DFT results

Y₂Ge₂O₇ (yttrium digermanate) [#96]; HSE06; computed energy band gap: 5.8 eV
Nb₇Ti [#139], (1 1 4) face; PBEsol; work function φ: 4.6 eV
In₃AgAs₂Se₂ [#115]; HSE06; computed Eg^dir: 0.45 eV; computed Eg (with SOC): 0.36 eV
GaMnF₅ [#15], neutral vacancy on the Ga sublattice (V_Ga); r²SCAN; vacancy-induced Δμ_tot: 0.00 μB
Y2(CN2)NBr [Cmmm]; HSE06; computed Eg^dir: 3.62 eV; computed Eg (with SOC): 2.89 eV
Sn₂Be₂AsP₃ [#5]; r²SCAN; enthalpy of formation: -0.3 eV/atom
CoFe₆Ge [#123]; r²SCAN; rigidity modulus: 71 GPa; Young's modulus E: 187 GPa
Ca₇BaGe₁₆O₄₀ [#5]; HSE06; enthalpy of formation: -2.1 eV/atom
Au₂BaAs₄ [#70], (0 0 1) face; r²SCAN (remark: may be polar); E_surf: 0.6 J m⁻²
rock-salt PbSe [Fm-3m], (311) surface; r2SCAN+rVV10; E_surf: 0.5 J m⁻²
InCd₂LiS₄ [#31]; r²SCAN; enthalpy of formation: -1.0 eV/atom
SnBeCu₂Te₄ [#82]; r²SCAN; ion-clamped dielectric constant (r²SCAN): 13.27
HfBi₅Ag₁₈Se₁₈ [#1]; r2SCAN+rVV10; magnetic moment per atom: 0.0 μB/atom
Lu₂Sn₂O₇ (lutetium stannate) [#227], neutral vacancy on the Lu sublattice (V_Lu), Lu-rich chemical potentials; r²SCAN; E_form: 13.7 eV
S₈O (cyclooctasulfur oxide) [#29], start: r²SCAN; G₀W₀@r2SCAN; minimum over k of Ec(k) − Ev(k) in r2SCAN-based G0W0: 4.04 eV; lowest direct bandgap relative to the fundamental bandgap (one-shot GW from r2SCAN): 0.12 eV
WV₃Te₇Se [#160]; r2SCAN+rVV10 (remark: the magnetic order is undecided); maximum local moment m_max: 1.20 μB; volume magnetization μ0M: 0.04 T; spin polarization ratio at the Fermi energy (absolute value): 66 %; magnetic energy difference ΔE = E_other − EFM (lowest-energy other order): 0.0 meV per magnetic atom
CdI2-type hafnium(IV) sulfide; HSE06; computed energy band gap: 1.7 eV; vs experiment: band gap 2.01 eV (CdI2-type layered hexagonal, single crystal, 300 K, optical absorption)
HgTmKS₃ [#63]; r2SCAN+rVV10; crystallographic density Dx: 5.61 g/cm³; signed distance to the hull of all other phases (positive above): 74 meV/atom
WNb [#65]; r²SCAN; volume per atom: 17 Å³/atom
Zr₃Sb [#82], (1 0 1) face; r²SCAN; E_surf: 1.6 J m⁻²
Ta2N [P-31m], (21-31) surface; r2SCAN+rVV10; E_surf: 3.2 J m⁻²
ZrTiTe3 [P21/m]; r2SCAN+rVV10; volume per atom: 27 Å³/atom
AlGeTe [R-3m]; the RPA on parting layers (on PBEsol's orbitals, with optB88-vdW's spacing and relaxation); ACFDT-RPA exfoliation energy E_exf: 13.0 meV/Å²
GaInAg₂Te₄ [#82], (1 0 1) face; r2SCAN+rVV10; semilocal EA: 4.49 eV; E_vac − E_VBM (semilocal DFT): 5.18 eV